Computed values

| formula | symmetry | case | experiment | theory | remark | result |
|---|---|---|---|---|---|---|
| beta-HgS | F-43m | +3.6% uniaxial strain along [110], other dimensions held | HgS (F-43m): optical gap 0.54 eV (film, absorption edge from transmission and reflection) | HLE16 | - | calculated direct gap E<sub>g</sub>,dir 0.541 eV |
| MnPb<sub>4</sub> | Fmmm, No. 69 | - | - | GGA-PBEsol | not the ground state | atomic volume 28.0 Å^3/atom |
| Ta5Rh | Cmmm | - | - | r2SCAN+D3(BJ)-ATM | - | atomic volume 17.1 Å^3/atom |
| RuAl<sub>2</sub> | I4/mmm, No. 139 | ε<sub>biax</sub> = -0.75% in the (100) plane | - | AM05 | - | elastic strain energy 1.666 meV/atom; average of the two in-plane principal stresses (tension taken as positive) -2.577 GPa |
| Ti<sub>4</sub>Co<sub>3</sub>IrP<sub>4</sub> | P-43m, No. 215 | - | - | GGA-PBEsol | - | calculated direct gap E<sub>g</sub>,dir 1.123 eV |
| Ba<sub>2</sub>TiSnS<sub>6</sub> | P4mm, No. 99 | ε<sub>biax</sub> = -2.4% in the (001) plane | - | r²SCAN | - | lattice constant a 6.553 Å; unit-cell edge length c 5.989 Å; density 4.091 g cm⁻³; average nearest-neighbor distance 2.509 Å; shortest bond length from Ti to its first coordination sphere 2.212 Å; maximum first-shell Ti–neighbour separation r<sub>max</sub> 2.399 Å |
| Cs<sub>3</sub>K<sub>2</sub>AuSb<sub>2</sub> | R-3m, No. 166 | - | - | PET-OMat-S (machine-learned potential) | - | formation enthalpy -0.49 eV per atom |
| Zr2PtS6 | P-3m1 | - | - | r2SCAN+rVV10 | - | formation enthalpy -1.41 eV per atom |
| Ag5SbS4 | C2/m | +1% uniaxial strain along [100] | - | SOGGA | - | elastic strain energy 0.425 meV/atom; uniaxial tensile stress (negative in compression) 0.740 GPa |
| NiIr<sub>5</sub> | Cmmm, No. 65 | - | - | LDA | - | calculated VBM–CBM gap 0.00 eV |
| Ga2Al4N3P3 | Cm | -2% biaxial strain in the (100) plane | - | HSE | - | calculated VBM–CBM gap 0.93 eV |
| K2TeO2F4 | I4/m | on the lattice of Rb2TeO2F4 | - | HSE | - | calculated direct gap E<sub>g</sub>,dir 5.371 eV |